Calculated properties

Ag2InGaO4 (C2/m) by r2SCANh => heat of formation -1.31 eV atom⁻¹
alpha-NaAlO2 (R-3m) by r²SCAN => B0 150 GPa
tetragonal Mg₄Te₃S (No. 115) by r2SCAN+rVV10 => r2SCAN-BTE κl ∥ a at 300 K 8.76 W/m·K, lattice thermal conductivity along the b axis at 300 K (BTE, r2SCAN) 8.76 W/m·K, lattice thermal conductivity along the c axis at 300 K (BTE, r2SCAN) 6.17 W/m·K, cutoff MFP giving half of the total lattice thermal conductivity at 300 K by the BTE with the r2SCAN meta-GGA 78.2 nm, directionally averaged lattice thermal conductivity κl at 300 K for a monoisotopic composition (Peierls–Boltzmann equation, r2SCAN) 8.21 W/m·K, four-phonon contribution to the total scattering rate of heat-carrying phonons at 300 K (BTE, r2SCAN) 14.4 %
NaBrF4 (I4/mcm) by HSE06+D3 => mean atomic volume 14.1 Å3/atom
cubic Na₃TeF (No. 221), temperature: 900, bands: hse06, carriers: holes, doping: 19 by strained cells' levels (r2SCAN, without spin-orbit coupling) => deformation potential constant for holes 2.7 eV
trigonal Ba₃O₂Cl (No. 164) by r²SCAN => phonon-limited resistivity at 300 K along the most conductive direction (r2SCAN) 46.10 micro-ohm cm, ratio of the largest to the smallest principal resistivity calculated with r2SCAN 3.93, Ziman resistivity ρe-ph at T = 77 K (r²SCAN) 10.07 micro-ohm cm, phonon-limited (1/ρ)(dρ/dT) at T = 300 K from r2SCAN 0.362 % per K, Drude relaxation time at 300 K (r2SCAN) 8.4 fs, unscreened plasma frequency ωp from the r²SCAN functional 3.07 eV
orthorhombic Tm₄CuAg₃Hg₂ (No. 38) by Meep, on r2SCAN => extinction ratio of the wire grid at 365 nm 23.3 dB, wire-grid transmission for the passed polarisation at 365 nm 65 %
LiSc4Se5S (C2/m), (110) surface by r²SCAN => γ_surf 0.48 J/m²
rock-salt ZrSe (Fm-3m) by r²SCAN => minimum ħω_p over polarizations 8.06 eV, Ep,mid/Ep,max of the three principal plasma energies 1, integrated solar absorptance A_sol of an optically flat surface 16 %, visible light transmission (VLT) at 200 nm film thickness 0.00 %, LSPR quality factor −ε′/ε″ (λ = 555 nm) 2.05, 555 nm reflectivity 79 %
hexagonal NbMoS₄ (No. 187) by r2SCAN, with independent particles => optical constant k of the film at 365 nm 1.73, refractive index n of the film at 365 nm 3.18
HfReSi (P-62m) by the bands' velocities (r2SCAN, with PBEsol's spin-orbit correction) => Drude plasma frequency from r2SCAN, SOC-corrected where applicable 2.25 eV
rhombohedral LuBiTe₃ (No. 160) by rev-vdW-DF2 => crystal density 7.59 g cm⁻³, E_compound − E_competing phases 20 meV atom⁻¹
hexagonal RbC₆ (No. 194) by r²SCAN => crystal density 2.90 g cm⁻³, E_compound − E_competing phases 10 meV atom⁻¹, cohesive energy of the solid 6.68 eV atom⁻¹, DOS at the Fermi level 0.23 per eV per atom
monoclinic HfZrC (No. 12) by Ziman's formula (on r2SCAN's electron-phonon coupling, with PBEsol's spin-orbit correction) => phonon-limited temperature coefficient of resistivity α (300 K) 0.399 % per K
tetragonal Ba₈AuBi₅ (No. 82) by r2SCAN+rVV10 => net magnetization 0.00 μ_B/atom
rhombohedral RbPt₂Se₃ (No. 166) by r²SCAN => largest principal value of the r2SCAN BTE lattice thermal conductivity tensor at 300 K 3.24 W/m·K
monoclinic Y₂Zr₂N₃(001) (No. 12) by r²SCAN => γ_surf 1.80 J/m²
cubic PtGa (No. 198) by the bands' velocities (r2SCAN, with PBEsol's spin-orbit correction) => unscreened plasma frequency ωp from the r²SCAN functional 2.93 eV
rhombohedral La₂SeCl₂ (No. 166) by PBEsol => logarithmic average phonon frequency ω_log 10.5 meV, product λ⟨ω²⟩ of EPC constant and mean square phonon frequency 59 meV²
tetragonal MnGe₂ (No. 140) by r²SCAN => mean atomic volume 15.2 Å3/atom
chalcopyrite CuGaS₂ by derived from AMSET without the carriers' screening of phonons (r2SCAN's bands fitted to HSE06's, with spin-orbit coupling), and from the phonons' Boltzmann equation (r2SCAN+rVV10) => maximum n-type thermoelectric figure of merit at 600 K (κL scaled from 300 K) 0.064
La3Ni4 (Cmcm) by r2SCAN+rVV10 => mean atomic volume 19.7 Å3/atom
hexagonal MnTa₄S₈ (No. 194) by Meep, on r2SCAN+rVV10 => extinction ratio of the wire grid at 365 nm 19.1 dB, wire-grid transmission for the passed polarisation at 365 nm 71 %
orthorhombic HoAlGe(010) (No. 63) by r2SCAN+rVV10 => vacuum work function 4.29 eV
monoclinic Ba₅YO₆ (No. 12) by r2SCAN with the coupling to phonons => Sommerfeld coefficient γ (r2SCAN, SOC-corrected where applicable) 6.41 mJ/(mol K²)
cubic Cs₂LiIr(CN)₆ (No. 225) by r²SCAN => highest Γ-point phonon frequency without LO–TO splitting 2242 cm^-1
orthorhombic Ti₃AlO(130) (No. 63) by r²SCAN => vacuum work function 3.91 eV
Magnéli phase V₄O₇(011) by r²SCAN => γ_surf 1.12 J/m²
hexagonal ScPdGe (No. 189) by r²SCAN => Ep,mid/Ep,max of the three principal plasma energies 0.65, integrated solar absorptance A_sol of an optically flat surface 50 %, visible light transmission (VLT) at 10 nm film thickness 30 %, LSPR quality factor −ε′/ε″ (λ = 633 nm) 0.00, 633 nm reflectivity 49 %, polarised reflectance contrast ΔR at 633 nm 6 points
lithium niobate-type MgGeO₃ by r2SCANh => static dielectric constant ε0 12.5; vs experiment: MgGeO3 (Pbca): static permittivity 6.8 (polycrystal, microwave dielectric measurement)
CaHf(BO3)2 (R-3) by r²SCAN => largest principal value of the r2SCAN BTE lattice thermal conductivity tensor at 300 K 7.77 W/m·K
triclinic SrZnCo(PO₄)₂ (No. 2) by r2SCAN+U => crystal density 4.32 g cm⁻³, E_compound − E_competing phases 10 meV atom⁻¹